Calculated properties

DFT-HSE06 run on LaRhIrSnP (P4/nmm) finished: calculated band gap = 0.00 eV
DFT-HSE06 run on LiH2Cl (Amm2) finished: calculated band gap = 7.79 eV
r2SCAN+rVV10 run on CaMgTe2 (Pmmn) finished: calculated band gap = 2.07 eV
DFT-HSE06 run on Al2AmS4 (Cccm) finished: calculated band gap = 2.27 eV
DFT-HSE06 run on RbGdO2 (R-3m) finished: calculated band gap = 4.95 eV
DFT-HSE06 run on CsBe2(BO3)F2 (R32) finished: calculated band gap = 7.82 eV [experiment: optical gap 8.23 eV (UV absorption edge)]
DFT-HSE06 run on K2UPu2S6 (C2/m) finished: calculated band gap = 2.30 eV
DFT-HSE06 run on BaSrSiO4 (P21/m) finished: calculated band gap = 6.32 eV
DFT-HSE06 run on Pd2SeS (P-4m2) finished: calculated band gap = 0.49 eV
DFT-HSE06 run on Ni2ZrSnO6 (R3) finished: calculated band gap = 4.65 eV
DFT-HSE06 run on TlNpNbO6 (P-31c) finished: calculated band gap = 2.60 eV
DFT-HSE06 run on Ho2SiO4S (Pbcm) (remark: 4f levels left out) finished: calculated band gap = 3.76 eV
DFT-HSE06 run on huntite-type NdAl3(BO3)4 (remark: 4f levels left out) finished: calculated band gap = 7.13 eV
DFT-r2SCAN run on LaNbGe (I4/mmm) finished: calculated band gap = 0.00 eV
DFT-r2SCAN run on Sc8Hf2Zr (C2/m) finished: calculated band gap = 0.00 eV
DFT-HSE06 run on C14H20N2NiO8S2 (P-1) finished: calculated band gap = 3.92 eV
r2SCAN+U run on Cu2Fe3PdO8 (R-3m) finished: calculated band gap = 0.00 eV
DFT-HSE06 run on K2FeF5·H2O (C2/c) finished: calculated band gap = 5.13 eV
DFT-HSE06 run on NaFeP2O7 (P21/c) finished: calculated band gap = 4.09 eV
DFT-HSE06 run on ScGaAl2O6 (C2/c) finished: calculated band gap = 5.64 eV
DFT-HSE06 run on PTeCl9 (Ima2) finished: calculated band gap = 2.87 eV
DFT-r2SCAN run on La5RuGa2 (Pbam) finished: calculated band gap = 0.00 eV
DFT-HSE06 run on Rb3Sb2Br9 (P21/c) finished: calculated band gap = 2.75 eV [experiment: Rb3Sb2Br9 (P-3m1): optical gap 2.48 eV (at an unstated temperature)]
r2SCAN+rVV10 run on CsIn2Sn2Br7 (Imm2) finished: calculated band gap = 1.53 eV
DFT-HSE06 run on Ba2CuUS5 (Cmc21) finished: calculated band gap = 1.09 eV
DFT-r2SCAN run on Na4Pm3PuS8 (R-3m) (remark: 4f levels left out) finished: calculated band gap = 0.94 eV
DFT-HSE06 run on Zr3Ni3PdAs4 (Pm) finished: calculated band gap = 0.00 eV
DFT-HSE06 run on K3SbO3 (P213) finished: calculated band gap = 4.41 eV
DFT-HSE06 run on Ra2InO3F (P4/nmm) finished: calculated band gap = 3.18 eV
DFT-r2SCAN run on LaNi8P5 (Pmmn) finished: calculated band gap = 0.00 eV
DFT-r2SCAN run on Ti3BiN (Cmcm) finished: calculated band gap = 0.00 eV
DFT-r2SCAN run on HgAt2O6 (P21) finished: calculated band gap = 2.86 eV